Calculated properties

When C4H9NO3 (P2_12_12_1, orthorhombic) is calculated with r2SCAN+rVV10, the electron band mass is 12.00 m_0.

When CsBiS2 (R-3m) is calculated with r2SCAN+rVV10, the electron band mass is 0.28 m_0.

When the thallium aluminum tungsten oxide TlAlW2O8 (P-3m1, trigonal) is calculated with DFT-r2SCAN, the electron band mass is 4.10 m_0.

We ran DFT-r2SCAN on La2Ta3O8S2 (Pnnm, orthorhombic) and found that its electron band mass is 3.60 m_0.

When CsO2 (C2/m) is calculated with DFT-r2SCAN, the electron band mass is 2.10 m_0.

When the cesium yttrium scandium iodide CsYScI6 (C2, monoclinic) is calculated with r2SCAN+rVV10, the electron band mass is 3.90 m_0.

When sodium bifluoride (NaHF2) (R-3m, rhombohedral) is calculated with DFT-r2SCAN, the electron band mass is 0.63 m_0.

When K2Sb(SO4)F3 (P212121) is calculated with DFT-r2SCAN, the electron band mass is 4.10 m_0.

When RbLa(CO3)2 (C2/c, monoclinic) is calculated with DFT-r2SCAN, the electron band mass is 2.70 m_0.

We ran r2SCAN+U+rVV10 on the rubidium calcium vanadium bromide RbCaVBr6 (P312, trigonal) and found that its electron band mass is 9.60 m_0.

When CuSe4S2Br2 (P-1) is calculated with r2SCAN+rVV10, the electron band mass is 4.80 m_0.

When the magnesium zinc platinum oxide MgZnPtO4 (Imma, orthorhombic) is calculated with DFT-r2SCAN, the electron band mass is 0.49 m_0.

When LiCu2AsSe4 (I-42m) is calculated with DFT-r2SCAN, the electron band mass is 0.31 m_0.

When the lanthanum gold fluoride LaAu3F12 (R-3c, rhombohedral) is calculated with DFT-r2SCAN, the electron band mass is 8.80 m_0.

We ran DFT-r2SCAN on Sr2Pb2GdCu3O8 (P4/mmm, tetragonal) and found that its electron band mass is 0.93 m_0.

In experiments on SrTiO3 (Pm-3m), the electron mass is 1.8 mₑ (roughly, a density-of-states mass, at light doping, below 9 K, from the electronic specific heat, on Nb-doped single crystals). We ran DFT-r2SCAN on SrTiO3 (R-3c) and found that its electron band mass is 0.71 m_0.

When LiCmOSe (P4/nmm, tetragonal) is calculated with DFT-r2SCAN, the electron band mass is 0.37 m_0.

When V4O3F9 (P1, triclinic) is calculated with r2SCAN+U, the electron band mass is 12.00 m_0.

We ran r2SCAN+U on Li2Ni5O10 (C2/m) and found that its electron band mass is 2.40 m_0.

When the actinium magnesium niobium nitride AcMg2NbN4 (Pmn2_1, orthorhombic) is calculated with DFT-r2SCAN, the electron band mass is 0.58 m_0.

We ran DFT-r2SCAN on spinel sodium tungstate and found that its electron band mass is 8.40 m_0.

When C26H34N2O4 (P-1) is calculated with r2SCAN+rVV10, the electron band mass is 49.00 m_0.

We ran r2SCAN+rVV10 on C10H10N8O6S (C2/c, monoclinic) and found that its electron band mass is 3.50 m_0.

When the sodium yttrium plutonium telluride Na3YPu2Te6 (C2/m, monoclinic) is calculated with r2SCAN+rVV10, the electron band mass is 31.00 m_0.